GaNOZn in Pca2₁ | HSE06 | theoretical widest band gap in the vicinity of the Fermi level: 2.697 eV | theoretical electronic gap between occupied and empty levels: 2.697 eV
rhombohedral AlLaO₃ in R-3c, As_O, 1 in 24 | AM05 | theoretical widest band gap in the vicinity of the Fermi level: 1.921 eV | theoretical electronic gap between occupied and empty levels: 0.000 eV; vs measured: undoped AlLaO3 (perovskite, R-3c): band gap = 5.6 eV
BaN₆ in P2₁/m | DD-PBE0 | theoretical widest band gap in the vicinity of the Fermi level: 6.635 eV | theoretical electronic gap between occupied and empty levels: 6.635 eV
Hf₂PtS₆ in P-3m1, neutral Hf_Pt, 36-atom cell | vdW-DF-cx | theoretical widest band gap in the vicinity of the Fermi level: 0.756 eV | theoretical electronic gap between occupied and empty levels: 0.756 eV
rutile SnO2 in P42/mnm | DD-r2SCANH | theoretical widest band gap in the vicinity of the Fermi level: 3.984 eV | theoretical electronic gap between occupied and empty levels: 3.984 eV; vs measured: band gap = 3.6 eV (bulk)
Ba3LaRu2O9 in P63/mmc | r2SCAN+rVV10 | theoretical widest band gap in the vicinity of the Fermi level: 0.502 eV | theoretical electronic gap between occupied and empty levels: 0.000 eV
ordered Na₀.₅Li₀.₅BeP in P-3m1, Al_Be, 1 in 8 | HSE06 | theoretical widest band gap in the vicinity of the Fermi level: 1.985 eV | theoretical electronic gap between occupied and empty levels: 0.000 eV
NaO₂Tl in P6₃/mmc | HSE06 | theoretical widest band gap in the vicinity of the Fermi level: 1.829 eV | theoretical electronic gap between occupied and empty levels: 1.829 eV
InGa2AlSb4 in Amm2, neutral Al-on-Ga antisite, 32-atom cell | DSH+SOC | theoretical widest band gap in the vicinity of the Fermi level: 0.675 eV | theoretical electronic gap between occupied and empty levels: 0.675 eV
PbFCl-type FLaS, N_S, 1 in 8 | HSE06 | theoretical widest band gap in the vicinity of the Fermi level: 2.183 eV | theoretical electronic gap between occupied and empty levels: 2.183 eV | net spin magnetic moment per cell: 1 μ_B | largest on-site spin moment: 0.872 μ_B; vs measured: undoped FLaS (tetragonal, PbFCl type, P4/nmm): optical gap = 3.0 eV (diffuse reflectance)
ordered K₁.₅Na₀.₅AuBi in Pm, Ag_Au, 25% Ag | RS-DDH | theoretical widest band gap in the vicinity of the Fermi level: 1.153 eV | theoretical electronic gap between occupied and empty levels: 1.153 eV
CaO₆V₂ in C2/m, Sn_V, 1 in 6 | TPSSh (remark: doubtful) | theoretical widest band gap in the vicinity of the Fermi level: 1.896 eV
Cl₄H₂O₂Rb₂Se in Cmc2₁, N_O (3-fold site), 1 in 8 | HSE06 (remark: doubtful: the cell's symmetry or starting geometry may have kept it from a lower structure) | theoretical widest band gap in the vicinity of the Fermi level: 3.188 eV | theoretical electronic gap between occupied and empty levels: 0.531 eV | largest on-site spin moment: 0.208 μ_B
MgO₇Zn₆ in Cm, Ga_Zn (site 3 of 6), 1 in 18 | PBEsol | theoretical widest band gap in the vicinity of the Fermi level: 0.862 eV | theoretical electronic gap between occupied and empty levels: 0.000 eV
At₂Cd, neutral V_At in a sheet, 36-atom cell | HSE06 | theoretical widest band gap in the vicinity of the Fermi level: 2.664 eV | theoretical electronic gap between occupied and empty levels: 0.000 eV
chalcopyrite AgGaSe₂, Al_Ga, 1 in 8 | revPBE0 | theoretical widest band gap in the vicinity of the Fermi level: 2.179 eV | theoretical electronic gap between occupied and empty levels: 2.179 eV; vs measured: undoped AgGaSe2 (chalcopyrite, I-42d): band gap = 1.83 eV (300 K)
triclinic La₂O₉W₂, Ti_La (site 1 of 2), 1 in 4 | PBEsol (remark: doubtful) | theoretical widest band gap in the vicinity of the Fermi level: 2.650 eV
MgS in Pmmn, neutral V_S (site 1 of 2), 72-atom cell | HSE06 | theoretical widest band gap in the vicinity of the Fermi level: 3.001 eV | theoretical electronic gap between occupied and empty levels: 3.001 eV
rhombohedral Sb₂Te₃ | HSE06 | theoretical widest band gap in the vicinity of the Fermi level: 0.442 eV | theoretical electronic gap between occupied and empty levels: 0.442 eV; vs measured: band gap = 0.3 eV (tetradymite, 298 K)
B₃CsH₃ in Fm-3m, neutral V_H, 28-atom cell | r2SCAN+SOC | theoretical widest band gap in the vicinity of the Fermi level: 1.948 eV | theoretical electronic gap between occupied and empty levels: 1.948 eV
ordered In₀.₅Al₀.₅P₀.₂₅As₀.₇₅ in Pmm2 | LDA | theoretical widest band gap in the vicinity of the Fermi level: 0.690 eV | theoretical electronic gap between occupied and empty levels: 0.690 eV
ordered W₀.₅Mo₀.₅SSe in Pmm2 | HSE06 | theoretical widest band gap in the vicinity of the Fermi level: 1.043 eV | theoretical electronic gap between occupied and empty levels: 1.043 eV; vs measured: W0.5Mo0.5SSe (alloy, P63/mmc): optical gap = 1.74 eV (nanostructure, UV-Vis absorbance)
cubic inverse perovskite Ca₃GeO | HSE06 | theoretical widest band gap in the vicinity of the Fermi level: 0.518 eV | theoretical electronic gap between occupied and empty levels: 0.518 eV; vs measured: Ca3GeO (Imma): optical gap = 0.8 eV (from a Tauc plot for a direct gap, at room temperature, by diffuse reflectance, on a pressed powder)
β-ITe in C2/m, neutral V_Te (5-fold site), 24-atom cell | TASK | theoretical widest band gap in the vicinity of the Fermi level: 1.000 eV; vs measured: undoped ITe (β, C2/m): band gap = 0.78 eV (single crystal, thermal gap from conductivity, electrical conductivity vs temperature)